cubic TiRu₂In (space group Fm3̄m) by DFT-HSE06 -> computed E_g 0.00 eV
tetragonal Y₃Pd₂Zn (space group P4/mmm) by PET-OMat-S (machine-learned potential) -> bulk elastic modulus 76 GPa
trigonal Ta₂Nb₃VC₃ (space group P3m1) by DFT-r2SCAN -> average DOS within approximately ±0.2 eV of the Fermi level 0.302 states/eV per atom
tetragonal ScRhAg₂ (space group I4/mmm) by DFT (LDA) -> ΔE_f -0.45 eV atom⁻¹
orthorhombic MgScZn₄ (space group Pmmm) by DFT-PBEsol (remark: without LO-TO splitting) -> highest-frequency Γ mode without LO–TO splitting 247 1/cm
TaWIr6 (space group P4/mmm) by PET-OMat-S (machine-learned potential) -> ΔE_f -0.50 eV atom⁻¹
tetragonal Ni₃In (space group I4/mmm) by DFT-PBEsol -> lowest ω_opt(Γ) (< 0 if imaginary) 151.4 1/cm, phonon-induced electrical resistivity parallel to the basal plane at room temperature 10.81 μΩ-cm, c-axis electron-phonon resistivity at room temperature 6.964 μΩ-cm, EPC constant λ 0.143, electronic MFP λ_e (T = 300 K) 11.65 nm; vs experiment: Ni3In (P63/mmc): resistivity = 201 μΩ cm (film, 90 nm, in the basal plane, 300 K), resistivity = 142 μΩ cm (film, 20 nm, in the basal plane, 300 K)
Na2MgHgF6 (space group R3), -0.5% uniaxial strain along [1-100] by HSEsol -> computed smallest direct gap 4.987 eV
tetragonal AgInCl₄ (space group I4̄), at 1.5 GPa by DD-r2SCANH -> computed E_g 5.36 eV
monoclinic AuCdAlS₃ (space group Cm) by DFT-HSE06 -> average distance from the Au site to its 4 nearest neighbors 2.576 Å
tetragonal Pt₃Ni₂In (space group P4/mmm) by DFT-r2SCAN -> bulk elastic modulus 203 GPa
tetragonal Rh₂Cd₃AuZn₆ (space group I4mm) by PET-OMat-S (machine-learned potential) (remark: doubtful: the cell and its end members may not have kept one structure) -> ΔE_mix vs. P4/mmm RhAu₂Zn₃ and P4/mmm RhCd₂Zn₃ -7.132 meV/atom
monoclinic TaPt₂Se₂S₃Te (space group Cm) by rVV10 -> ΔE_f -0.50 eV atom⁻¹
SnSi6C (space group Pm), -1.5% biaxial strain in the (100) plane by GFN1-xTB (tight binding) (remark: without LO-TO splitting) -> highest-frequency Γ mode without LO–TO splitting 623 1/cm
trigonal NaInSiF₆ (space group P312) by DFT-r2SCAN (remark: doubtful: two programs disagree under PBEsol) -> average distance from the Si site to its 6 nearest neighbors 1.699 Å
alpha-Ti (space group P63/mmc) by SevenNet-l3i5 (machine-learned potential) -> V/N 17.4 A^3/atom; vs experiment: volume = 17.64 Å³/atom (diffraction)
In2GaP3 (space group I-4m2), at 4 GPa by DFT-PBEsol -> V/N 22.4 A^3/atom
periclase (MgO), +4.5% shear strain between [001] and [110] by DFT-r2SCAN -> lowest ω_opt(Γ) (< 0 if imaginary) 396.0 1/cm, average high-frequency dielectric constant 3.002, static refractive index n(0) averaged over directions 1.733; vs experiment: unstrained MgO (Fm-3m): refractive index = 1.74 (at 589 nm); unstrained MgO (rocksalt, Fm-3m): electronic permittivity = 2.95 (single crystal, 295 K, infrared reflectance)
orthorhombic Ti₂HfSn (space group Cmcm) by optPBE-vdW -> V/N 19.3 A^3/atom
orthorhombic CsAg₂Bi (space group Pmmn), on the lattice of CsNa2Bi by HLE17 -> computed E_g 0.00 eV
orthorhombic In₅GaP₅Sb (space group Pmm2) by PET-MAD-S 1.6 (machine-learned potential) -> lowest ω_opt(Γ) (< 0 if imaginary) 35.89 1/cm, mean phonon thermal conductivity κ_ph at a temperature of 300 K 13.60 W m⁻¹ K⁻¹, direction-averaged lattice contribution to the thermal conductivity at room temperature with every element isotopically pure 13.73 W m⁻¹ K⁻¹
tetragonal IrRhPt₁₀ (space group I4/mmm), at 1.5 GPa by DFT-r2SCAN -> lowest ω_opt(Γ) (< 0 if imaginary) 49.08 1/cm
rhombohedral K₂MgC₂O₆ (space group R3̄m) by GW (G0W0 from PBEsol) -> computed E_g 7.35 eV
monoclinic Cd₃Sn₃BiAs₂Sb₃ (space group Cm) by rev-vdW-DF2 -> average DOS within approximately ±0.4 eV of the Fermi level 0.196 states/eV per atom, ΔE_mix vs. R3m CdSnAsSb and R3m CdSnBiSb -2.996 meV/atom